According to r2SCAN, Ba2SeS2 (space group C2/m) has a bulk modulus of 42 GPa.
At the PBEsol level, rhombohedral ordered Ga0.5Al0.5Sb (space group R3m, no. 160) (under biaxial strain of +1.2% in the (0001) plane) shows an energy relative to the unstrained cell of 2.552 meV/atom and a mean in-plane stress, positive in tension of 1.337 GPa.
According to r2SCAN, CrB-type CaSi (space group Cmcm) (-1% uniaxial strain along [100]) (remark: without LO-TO splitting) has a highest zone-center phonon frequency of 378 cm-1. Experiment gives CaSi (Cmcm) a highest zone-centre phonon of 355.9 cm⁻¹ (film, micro-Raman at room temperature).
According to HSE06, tetragonal MoSi2 (space group P4/mmm, no. 123) (in the FeSi2 lattice) has a calculated band gap of 0.0 eV.
At the PBEsol level, In2Ga2PAs3 (space group P3m1) (remark: without LO-TO splitting) shows a highest zone-center phonon frequency of 321 cm-1.
At the r2SCAN level, Y2OSeF2 (space group R-3m) shows a hole mass (harmonic mean over directions) of 0.712 m_e.
According to PBEsol, trigonal Al2YSc3N6 (space group P-3m1, no. 164) (remark: doubtful: the gap is so narrow that the bands may be crossed or inverted) has a calculated band gap of 0.1 eV.
At the HSE12 level, hexagonal AuLaSi (space group P63/mmc, no. 194) shows a density of states within about 0.2 eV of the Fermi level of 0.294 states/eV per atom.
At the HSE06 level, GaAl2BP4 (space group R3m) (+1.2% biaxial strain in the (0001) plane) shows a calculated smallest direct gap of 1.678 eV.
At the r2SCAN level, MgCu2GeTe3Se (space group Cm) (remark: without LO-TO splitting) shows a highest zone-center phonon frequency of 274 cm-1.
At the HSE12s+SOC level, hexagonal Rh3Ta4 (space group P6/mmm, no. 191) shows a calculated band gap of 0.0 eV.
According to PBEsol, tetragonal TiYPO (space group P4/nmm, no. 129) has a volume of 16 Å³/atom.
According to PBEsol+SOC, cubic AlCuRu2 (space group Fm-3m, no. 225) has a density of states within about 0.2 eV of the Fermi level of 1.186 states/eV per atom.
According to GFN1-xTB (tight binding), orthorhombic ordered Sn0.125Ge0.625Si0.25 (space group Amm2, no. 38) has a calculated band gap of 0.0 eV.
According to PBEsol, monoclinic Cd2Cu2Ba2S5 (space group C2/m, no. 12) (ε_[001] = -1%, uniaxial) has a volume of 22 Å³/atom.
At the PET-OMAD-S (machine-learned potential) level, monoclinic ordered In0.5Al0.5Te (space group C2/m, no. 12) shows a formation energy of -0.2 eV/atom.